Simulation summary

## Co2Ni2CuAl5 (P2/m)
SG4 results
V/N: 11.8 Å3/atom

## Ga6P4SbAs (C222)
vdW-DF-C09 results
V/N: 22.4 Å3/atom

## Mg2AgO6Cl (R3)
SevenNet-l3i5 (machine-learned potential) results
remark: doubtful: it relaxed to a cell whose proportions differ from the given one's by over 8%
V/N: 16.0 Å3/atom

## Na2H11PO8 (Pmn21), +1.5% axial strain in the [100] direction
r2SCAN+D3(BJ)-ATM results
V/N: 9.3 Å3/atom
measured: unstrained Na2H11PO8 (Pmn21): volume = 9.72 Å³/atom (diffraction)

## W3CrO12 (Cm)
r²SCAN results
V/N: 13.7 Å3/atom

## Pd4Cu5 (Immm)
GGA-PBEsol results
V/N: 12.9 Å3/atom

## tetragonal SrSnO3, -1.2% axial strain in the [110] direction
rigid-ion Morse (force field) results
V/N: 13.3 Å3/atom
measured: unstrained SrSnO3 (Pnma): volume = 13.13 Å³/atom (diffraction)

## Sc2Fe4SiGeC2 (Amm2)
GGA-PBEsol results
V/N: 12.1 Å3/atom

## ordered GeS0.25Te0.75 (R3m), under biaxial strain of -0.5% in the (0001) plane
SevenNet-0 (machine-learned potential) results
V/N: 28.0 Å3/atom

## CoPd5 (P-6m2)
EAM (force field) results
V/N: 14.3 Å3/atom

## CdO (Fm-3m), -2% biaxial strain in the (001) plane
vdW-DF3-opt2 results
V/N: 13.0 Å3/atom
measured: unstrained CdO (Fm-3m): volume = 12.94 Å³/atom (diffraction)

## ordered Al0.25In0.75Se (Cm), 0% unlike-species pairs, P1 ordering
PET-MAD-S 1.6+D3(BJ) (machine-learned potential) results
V/N: 28.2 Å3/atom

## GaBNSb (P3m1), 4.5 GPa
r2SCAN+rVV10 results
V/N: 14.6 Å3/atom

## CuAlO2 (Pna21)
r²SCAN results
V/N: 11.0 Å3/atom
measured: CuAlO2 (R-3m): volume = 10.04 Å³/atom (diffraction)

## ordered KAlS1.5Te0.5 (C2)
GGA-PBEsol results
V/N: 27.5 Å3/atom

## Zr2AuNiCu2In2 (P-4m2)
SevenNet-l3i5 (machine-learned potential) results
V/N: 17.3 Å3/atom

## Pb3Sn3S4Se2 (C2/m)
r²SCAN results
V/N: 26.6 Å3/atom

## L12 Pt3Sn (Pm-3m), -2% axial strain in the [111] direction
HSE12s results
V/N: 16.0 Å3/atom
measured: unstrained Pt3Sn (Pm-3m): volume = 16.00 Å³/atom (diffraction)

## β-Ga2O3 (C2/m)
GFN1-xTB (tight binding) results
V/N: 11.2 Å3/atom
measured: volume = 10.44 Å³/atom (273 K, diffraction)

## VRh (P4/mmm)
r²SCAN results
V/N: 13.4 Å3/atom
measured: volume = 13.58 Å³/atom (diffraction)

## ordered In0.6Al0.4P0.6Sb0.4 (Imm2), +0.5% axial strain in the [100] direction
MACE-MPA-0 (machine-learned potential) results
V/N: 27.5 Å3/atom

## Sb2TeO6 (Aea2)
MACE-MPA-0+D3(BJ) (machine-learned potential) results
V/N: 14.0 Å3/atom

## CS2 (Pbcn)
PET-OMAD-S+D3(BJ) (machine-learned potential) results
V/N: 23.1 Å3/atom

## AuZn5 (P-62m)
r²SCAN results
V/N: 14.5 Å3/atom